Calculated properties

1. LaZrPt₂Ge₂ (space group No. 164): rev-vdW-DF2 density of states within about 0.2 eV of the Fermi level 0.518 states/eV per atom
2. PdPtSn4 (space group P4/mmm): r²SCAN phonon-limited resistivity at 300 K 12.5 μΩ cm
3. Ti₂Nb₂VN₅ (space group No. 156): PBEsol volume 9.8 Å³ per atom
4. Fr2LuAgBr6 (space group Fm-3m), -0.75% uniaxial strain along [110]: r²SCAN static dielectric constant 8.9
5. geikielite (MgTiO3) (space group R-3), +2% biaxial strain in the (11-20) plane: r²SCAN lattice constant c 14.16 Å, density 3.800 g/cm³, mean distance to the nearest neighbour 1.903 Å, shortest distance from O to its first shell of neighbours 1.857 Å, longest distance from O to its first shell of neighbours 2.202 Å, strain normal to the (11-20) plane -1.357 %; vs experiment: unstrained MgTiO3 (R-3): density = 3.85 g/cm³; unstrained MgTiO3 (geikielite, R-3): a = 5.056, c = 13.902 Å (powder, 298 K, average of database entries)
6. Co₈Al₃C (space group No. 89): rSCAN magnetic moment 0.92 μB per atom
7. GaPOS₃ (space group No. 1): r2SCAN+rVV10 formation energy -0.97 eV per atom
8. Nb₃TiRh₂ (space group No. 99): PBEsol (remark: without LO-TO splitting) highest zone-center phonon 283 cm⁻¹
9. Zr₃In (space group No. 47): PBEsol lowest optical phonon at the zone centre (negative if imaginary) 111.2 cm⁻¹, electron-phonon coupling constant λ 0.822, electrons' mean free path at 300 K 2.646 nm
10. 3R-MoSe2 (space group R3m), +1.5% uniaxial strain along [11-20]: rev-vdW-DF2 lowest optical phonon at the zone centre (negative if imaginary) 163.9 cm⁻¹
11. hexagonal InFeO₃, P = 9 GPa: HSE06 (remark: not the ground state) magnetic moment 1.00 μB per atom
12. BeCd₃S₂Se₂ (space group No. 160): PET-OMAD-S (machine-learned potential) shear modulus (Hill average) 18.73 GPa, Young's modulus (Hill average) 50.86 GPa, elastic constant C11 82.35 GPa, elastic constant C12 43.76 GPa, elastic constant C13 43.66 GPa, elastic constant C33 115.0 GPa
13. FrPtCl₆ (space group No. 166): r²SCAN density of states within about 0.4 eV of the Fermi level 1.346 states/eV per atom, shear modulus (Hill average) 3.06 GPa, Young's modulus (Hill average) 8.51 GPa, elastic constant C11 18.76 GPa, elastic constant C12 10.85 GPa, elastic constant C13 7.07 GPa
14. BaPb2 (space group P-3m1): HSE06 volume 37.9 Å³ per atom
15. Co₃Ni (space group No. 221), P = 3 GPa: PET-OMat-S (machine-learned potential) lowest optical phonon at the zone centre (negative if imaginary) 183.9 cm⁻¹
16. CsLaSe₂O₈ (space group No. 164), at the lattice parameters of CsLaS₂O₈: PBEsol lowest optical phonon at the zone centre (negative if imaginary) -97.81 cm⁻¹, mean electronic relative permittivity 2.772, long-wavelength refractive index (mean over directions) 1.665, birefringence (extraordinary less ordinary index) 0.001
17. BaCaMg (space group No. 107), (110)-plane biaxial strain: +2%: r2SCAN+D3(BJ)-ATM density of states within about 0.2 eV of the Fermi level 1.064 states/eV per atom, mean Fermi velocity 3.347 10⁵ m/s, energy relative to the unstrained cell 4.211 meV/atom, mean in-plane stress, positive in tension 0.753 GPa
18. ordered Sn₀.₅Ge₀.₂₅Si₀.₂₅ (space group No. 25), P = 2 GPa: r²SCAN longest distance from Si to its first shell of neighbours 2.580 Å, change in volume -3.169 %
19. ordered Sn₀.₅Ge₀.₅ (space group No. 186): HSE06 calculated band gap 0.00 eV
20. AlBN₂ (space group No. 160), (0001)-plane biaxial strain: +1%: PBEsol energy relative to the unstrained cell 2.768 meV/atom, mean in-plane stress, positive in tension 5.544 GPa
21. GaAlB₂P₄ (space group No. 38), at the lattice parameters of GaAlB₂As₄: OFR2 calculated smallest direct gap 1.081 eV
22. Be₅Sc (space group No. 191): r²SCAN density of states within about 0.2 eV of the Fermi level 0.258 states/eV per atom, shear modulus (Hill average) 111.5 GPa, Young's modulus (Hill average) 250.5 GPa, elastic constant C11 232.8 GPa, elastic constant C12 62.75 GPa, elastic constant C13 30.77 GPa
23. InGaAlVAs4 (space group Pm): r2SCAN+D3(BJ) volume 24.0 Å³ per atom
24. Cu₂VS₄ (space group No. 111), (001)-plane biaxial strain: +2.4%: rVV10 calculated band gap 0.00 eV
25. BiAsS₃ (space group No. 31): r2SCAN+D3(BJ)-ATM calculated band gap 1.28 eV
26. beta-PbO (space group Pbcm): r2SCAN+rVV10 volume 19.2 Å³ per atom; vs experiment: volume = 19.30 Å³/atom (diffraction)
27. HgPbSe (space group No. 156): PBEsol (remark: without LO-TO splitting) highest zone-center phonon 104 cm⁻¹
28. ScZr3Ge2 (space group P-4m2): MACE-MPA-0 (machine-learned potential) shear modulus (Hill average) 61.06 GPa, Young's modulus (Hill average) 151.3 GPa, elastic constant C11 144.6 GPa, elastic constant C12 76.86 GPa, elastic constant C13 58.26 GPa, elastic constant C33 194.9 GPa
29. Ta₂V₃Mn (space group No. 166): PET-OMat-S (machine-learned potential) (remark: without LO-TO splitting) highest zone-center phonon 391 cm⁻¹
30. Nb₄Ru (space group No. 166): LDA density of states within about 0.4 eV of the Fermi level 0.655 states/eV per atom
31. NbIrRhPt (space group No. 47): MACE-MPA-0 (machine-learned potential) volume 15.3 Å³ per atom
32. HfNiSi (space group P4/nmm): AM05 density of states within about 0.2 eV of the Fermi level 0.503 states/eV per atom